With PET-MAD-S 1.6+D3(BJ) (machine-learned potential), we obtain for C6H14N2 (P21/c) a cell volume per atom of 7.6 Å³/atom. In the lab, C6H14N2 (P21/c) shows a volume of 8.18 Å³/atom (220 K, diffraction). With r2SCAN meta-GGA, we obtain for the Zr-Ti-Ir compound ZrTiIr6 (Fm-3m) (+1.6% uniaxial strain along [001]) a cell volume per atom of 15.0 Å³/atom. Calculations on the Nb-Co-Ir-Ni compound Nb2CoIrNi8 (P-4m2) with PET-OMat-S (machine-learned potential) yield a cell volume per atom of 12.2 Å³/atom. With DFT (PBEsol), we obtain for PtMn7 (P-6m2) a cell volume per atom of 10.9 Å³/atom. Calculations on the scandium indium sulfide ScIn2S4 (Imma) with SevenNet-l3i5 (machine-learned potential) yield a cell volume per atom of 24.2 Å³/atom. Calculations on SnSTe (P2/m) with SCAN+rVV10 yield a cell volume per atom of 28.2 Å³/atom. Calculations on Cd6BeS3Te4 (R3m) (at 2 GPa) with PET-OMat-S (machine-learned potential) yield a cell volume per atom of 28.6 Å³/atom. With DFT (PBEsol), we obtain for Au2ZnSiSe4 (Pmn2_1) a cell volume per atom of 23.2 Å³/atom. Calculations on Rb2LiMnH6 (P-3m1) with r2SCAN+rVV10 yield a cell volume per atom of 14.3 Å³/atom. With DFT (PBEsol), we obtain for the titanium niobium aluminum nitride Ti3NbAl2N2 (P3m1) a cell volume per atom of 13.1 Å³/atom. Calculations on Y2CoFeCSi2 (Cm) with PET-OMat-S (machine-learned potential) yield a cell volume per atom of 15.3 Å³/atom. With r2SCAN meta-GGA, we obtain for Zn3InGaSe6 (R3) a cell volume per atom of 24.8 Å³/atom. With DFT (PBEsol), we obtain for the sodium thallium tantalum selenide NaTl2TaSe4 (I-42m) a cell volume per atom of 28.1 Å³/atom. With rVV10, we obtain for the nickel tantalum chloride NiTa2Cl12 (P-1) (-3.6% uniaxial strain along [100]) a cell volume per atom of 23.3 Å³/atom. With rev-vdW-DF2, we obtain for TiVSn2S8 (P2/m) a cell volume per atom of 20.6 Å³/atom. Calculations on the Sr-Pd-Au compound SrPd3Au2 (P6/mmm) with PET-OMat-S (machine-learned potential) yield a cell volume per atom of 20.2 Å³/atom. Calculations on ZnSbAs (P3m1) with DFT-LDA yield a cell volume per atom of 20.3 Å³/atom. With r2SCAN meta-GGA, we obtain for the Ti-V-In compound Ti4VIn3 (I4/mmm) (+1% uniaxial strain along [100]) a cell volume per atom of 17.9 Å³/atom. With DFT (PBEsol), we obtain for UCdO4 (R-3m) (+4.5% biaxial strain in the (0001) plane) a cell volume per atom of 12.8 Å³/atom. As measured, unstrained UCdO4 (Cmmm) has a volume of 14.09 Å³/atom (diffraction). Calculations on Co2P2O7 (C2/m) with DFT (PBEsol) yield a cell volume per atom of 10.6 Å³/atom. Measurements on it find a volume of 11.36 Å³/atom (298 K, diffraction). Calculations on the Ta-Ir-Co compound TaIr2Co (Amm2) with r2SCAN meta-GGA yield a cell volume per atom of 13.9 Å³/atom. With r2SCAN meta-GGA, we obtain for the Rh-Ni compound Rh5Ni3 (Cmmm) a cell volume per atom of 12.8 Å³/atom. Calculations on La4NiO8 (Cmmm) with DFT (PBEsol) yield a cell volume per atom of 13.4 Å³/atom. With DFT (PBEsol), we obtain for In4BAs3Sb2 (Cm) a cell volume per atom of 27.0 Å³/atom.